With HSE06 hybrid DFT, we obtain for BiTi2SbAs2 (Cm) a theoretical band gap of 0.00 eV. With r2SCAN meta-GGA, we obtain for rutile germanium dioxide (P4_2/mnm) a mean electronic relative permittivity of 4.008, a long-wavelength refractive index (mean over directions) of 2.002 and a birefringence (extraordinary less ordinary index) of 0.081. Experiment gives GeO2 (P42/mnm) an electronic permittivity of 4.1 (in the basal plane) and a refractive index of 2.05 (tetragonal, rutile). Experiment gives GeO2 (hexagonal, P3121) a size of the birefringence of 0.04. Calculations on CuIn2Co (P4/mmm) with SevenNet-0 (machine-learned potential) (remark: not the ground state) yield a formation energy of 0.11 eV/atom. With HSE12s+SOC, we obtain for Mo6Ta2Ti (P-31m) a volume of 15.9 Å³/atom. With PBEsol+D3, we obtain for Al2SSe2 (I4_1md) (remark: doubtful: it includes the strain energy of another functional's geometry) a formation energy of -0.85 eV/atom. Calculations on CuY2La (P4/mmm) with SCAN yield a formation energy of -0.13 eV/atom. With MACE-MPA-0 (machine-learned potential), we obtain for Fe7MnN2 (I4/mmm) a bulk modulus of 207 GPa. Calculations on SnCdCu2Se3Te (Cm) with DFT-LDA yield a formation energy of -0.28 eV/atom. Calculations on strontium carbide-I ((110) plane strained biaxially by +2.4%) with AM05 yield an energy relative to the unstrained cell of 8.312 meV/atom and a mean in-plane stress, positive in tension of 2.971 GPa. With HSE06+D3, we obtain for CO2 (Pa-3) (remark: without LO-TO splitting) a highest zone-center phonon frequency of 2455 cm-1. In experiments on CO2 (alpha-CO2 (cubic), Pa-3), the highest zone-centre phonon is 2344 cm⁻¹ (film, 65 K, infrared transmission spectroscopy). Calculations on Mg2NbN3 (C2/m) with r2SCAN meta-GGA yield a static dielectric constant of 149.9. With DFT (PBEsol), we obtain for CrCaF6 (R-3) (remark: doubtful) a volume of 15.8 Å³/atom. Experiment gives it a volume of 14.54 Å³/atom (diffraction). Calculations on ordered CdS0.5Se0.5 (I-42d) with r2SCAN+rVV10 yield a volume of 26.7 Å³/atom. With DFT (PBEsol), we obtain for ScBaLiP2 (I-4m2) a lowest optical phonon at the zone centre (negative if imaginary) of 75.38 cm⁻¹. Calculations on MoSnS2Te2 (P-6m2) with PBEsol+DMFT yield a largest lasting moment of a d shell in the paramagnet of 0.088 μB, a largest instantaneous moment of a d shell of 1.789 μB and a mass enhancement of the quasiparticles of 1.074. Calculations on ordered Hf0.5Ti0.5Ru (Fm-3m) ((001)-plane biaxial strain: +2.4%, cell clamped out of plane) with r2SCAN meta-GGA (remark: without LO-TO splitting) yield a highest zone-center phonon frequency of 227 cm-1.